Formula  Space group  System  Theory  V/N [A^3/atom]  measured
24R-CSi  R3m  -1.5% biaxial strain in the (0001) plane  MACE-MPA-0 (machine-learned potential)  10.3  unstrained CSi (24-layer polytype, R3m): volume = 10.37 Å³/atom (diffraction)
Cu3Ni3Sn2  R-3m  at 7.5 GPa  PBEsol  12.5  -
CdMgO6Zn4  P2/m  -1.6% biaxial strain in the (001) plane  r2SCAN  10.1  -
BrFMg  P63/mmc  +1.2% uniaxial strain along [1-100]  LAK  22.9  -